First-principles data

Ti3(AsO4)4 [Fd-3] by HSE06 => calculated direct band gap 4.89 eV, calculated band gap including spin-orbit coupling 4.88 eV, ρ 3.11 g/cc, energy relative to competing phases 34 meV per atom
trigonal CaBi<sub>2</sub>O<sub>6</sub> (calcium bismuth oxide) [No. 162] by HSE06 => calculated direct band gap 3.09 eV, calculated band gap including spin-orbit coupling 2.86 eV, ρ 6.96 g/cc, energy relative to competing phases 36 meV per atom
monoclinic IrSiTe [No. 14] by r²SCANh => calculated direct band gap 1.83 eV, calculated band gap including spin-orbit coupling 1.60 eV, ρ 10.01 g/cc, energy relative to competing phases -38 meV per atom
monoclinic LiAl<sub>5</sub>Sb<sub>4</sub>Te<sub>2</sub> [No. 5] by HSE06 => calculated direct band gap 1.94 eV, calculated band gap including spin-orbit coupling 1.68 eV
monoclinic CaBeSi<sub>2</sub>P<sub>4</sub> [No. 7] by HSE06 => calculated direct band gap 2.49 eV, ρ 2.25 g/cc, energy relative to competing phases 161 meV per atom
rhombohedral Ca<sub>2</sub>Mg<sub>7</sub>NiTe<sub>9</sub> (calcium magnesium nickel telluride) [No. 160] by HSE06 => calculated direct band gap 1.25 eV
Sr3Hg9TeS11 [C2] by HSE06 => calculated direct band gap 1.74 eV, calculated band gap including spin-orbit coupling 1.70 eV
orthorhombic CuAlBr<sub>4</sub> (cuprous aluminum tetrabromide) [No. 62] by HSE06 => calculated direct band gap 3.98 eV [experiment: CuAlBr4 (P-42c): optical gap 4.39 eV (powder, diffuse reflectance onset)]
topaz (Al<sub>2</sub>SiO<sub>4</sub>F<sub>2</sub>) by HSE06 => calculated direct band gap 8.07 eV, ρ 3.55 g/cc, energy relative to competing phases -28 meV per atom [experiment: density 3.563 g/cm³ (topaz, orthorhombic, 299 K)]
triclinic ScGa<sub>3</sub>O<sub>6</sub> (scandium gallium oxide) [No. 2] by HSE06 => calculated direct band gap 4.51 eV, calculated band gap including spin-orbit coupling 4.51 eV, ρ 5.21 g/cc, energy relative to competing phases 20 meV per atom
orthorhombic ZnAlPS [No. 29] by HSE06 => calculated direct band gap 3.59 eV
triclinic C<sub>6</sub>H<sub>8</sub>O<sub>2</sub>N<sub>2</sub>S [No. 2] by HSE06 => calculated direct band gap 3.70 eV
monoclinic Hf<sub>3</sub>Sn<sub>7</sub>O<sub>20</sub> (hafnium tin oxide) [No. 10] by HSE06 => calculated direct band gap 3.11 eV, calculated band gap including spin-orbit coupling 3.11 eV
orthorhombic GaTeI [No. 58] by HSE06 => calculated direct band gap 2.37 eV, calculated band gap including spin-orbit coupling 2.15 eV
monoclinic KAgV<sub>2</sub>O<sub>6</sub> (potassium silver vanadium oxide) [No. 15] by HSE06 => calculated direct band gap 3.47 eV, calculated band gap including spin-orbit coupling 3.41 eV
orthorhombic Cu<sub>2</sub>SiO<sub>3</sub> [No. 17] by HSE06 => calculated direct band gap 3.50 eV